| crystal | symmetry | system | method | remark | volume [Å³ per atom] | observed |
|---|---|---|---|---|---|---|
| Ca2Au3Ga | #166 | - | DFT-r2SCAN | - | 20.6 | - |
| K2In2S3Te | #5 | -1% (010) biaxial strain | DFT-HSE06 | - | 32.1 | - |
| brownmillerite Sr2In2O5 | - | uniaxially strained by -1.5% along [010] | SevenNet-0 (machine-learned potential) | - | 16.1 | unstrained Sr2In2O5 (Ima2): volume 15.46 Å³/atom (diffraction) |
| GeSi7 | #166 | +1.6% (0001) biaxial strain | DFT-HSE06 | - | 22.2 | - |
| MgZnSSe | #160 | - | SCAN | - | 22.5 | - |
| GaAl4P5 | #119 | - | MACE-MPA-0 (machine-learned potential) | - | 20.7 | - |
| In2Ni3As | #166 | - | DFT-PBEsol | - | 14.5 | - |
| ScPd2Li | #225 | - | DFT-r2SCAN | - | 15.8 | - |
| La2Fe4AsPN2 | Amm2 | spins ferromagnetic | DFT-HSE06 | doubtful: it relaxed to a cell whose proportions differ from the given one's by over 8% | 15.7 | - |
| GaAl2P3 | #156 | - | DFT (LDA) | - | 20.1 | - |
| TaIr3Mg2 | #123 | pressurized to 5 GPa | DFT-r2SCAN | - | 15.0 | - |
| Na2ScCrO4 | #10 | - | SCAN+rVV10 | - | 10.8 | - |